DFT results

Formula & Space group & System & Functional & Remark & Result & observed \\
\hline
Ti3MoCo2Cu2 & P4mm, #99 & - & GGA-PBEsol & without LO-TO splitting & highest zone-center phonon frequency 306 cm⁻¹ & - \\
alpha-krypton difluoride & - & external pressure of 1 GPa & r²SCAN+rVV10 & - & volume 17 Å³ per atom & - \\
AsN9 & R-3, #148 & - & r²SCAN+D3(BJ) & - & volume 15 Å³ per atom & - \\
gallium(II) selenide & P6_3/mmc, #194 & - & r²SCAN+D3(BJ) & - & formation energy -0.3 eV per atom & GaSe (phase not stated): formation enthalpy -35 kcal/mol (298 K, combustion calorimetry) \\
Ca2ZrPdO6 & Fm-3m, #225 & - & GGA-PBEsol & - & calculated band gap 1.5 eV & - \\
Mn4GaC2As & P-6m2, #187 & spin-polarized, FM & AM05 & - & net magnetic moment 0.8 μB per atom & - \\
Ba2Au3Al4As & P-4m2 & - & r²SCAN & - & bulk modulus 70 GPa & - \\
HfNb3Co8Cu4 & Pm-3m, #221 & - & r²SCAN & - & volume 12 Å³ per atom & - \\
Hg3Zn2S5 & R3m & - & HSE06 & - & lattice constant a 4.035 Å; lattice constant c 50.05 Å; density 6.303 g/cm³; mean distance to the nearest neighbour 2.445 Å & - \\
rock salt indium(III) phosphide & - & - & r²SCAN & - & volume 21 Å³ per atom & InP (F-43m): volume 25.41 Å³/atom (diffraction) \\
RuO2 & P42/mnm & +3% shear strain between [110] and [001] & r²SCAN & - & mean distance to the nearest neighbour 1.936 Å; shortest distance from O to its first shell of neighbours 1.936 Å; longest distance from O to its first shell of neighbours 1.998 Å & - \\
cubic perovskite potassium nickel trifluoride & - & +1.5% biaxial strain parallel to (001), zero out-of-plane strain & GGA-PBEsol & - & largest spin moment on one atom 1.515 μB; energy relative to the unstrained cell 2.782 meV/atom; mean in-plane stress, positive in tension 2.946 GPa & unstrained KNiF3 (perovskite, Pm-3m): ordered moment 2.2 μB (for Ni) \\
Mn2Co4SiGe & P4/mmm & +2% biaxial strain in the (001) plane & MVS & - & calculated band gap 0.0 eV & - \\
MgCoMn2B & P4/mmm, #123 & - & HSE06 & - & volume 14 Å³ per atom & - \\
MgNbOsAl & F-43m & - & r²SCAN & - & lowest optical phonon at the zone centre (negative if imaginary) 171.9 cm⁻¹ & - \\
ScSbSe3 & - & nanosheet, biaxial strain ε∥ = +0.8% & HSE06 & - & calculated smallest direct gap 1.841 eV & - \\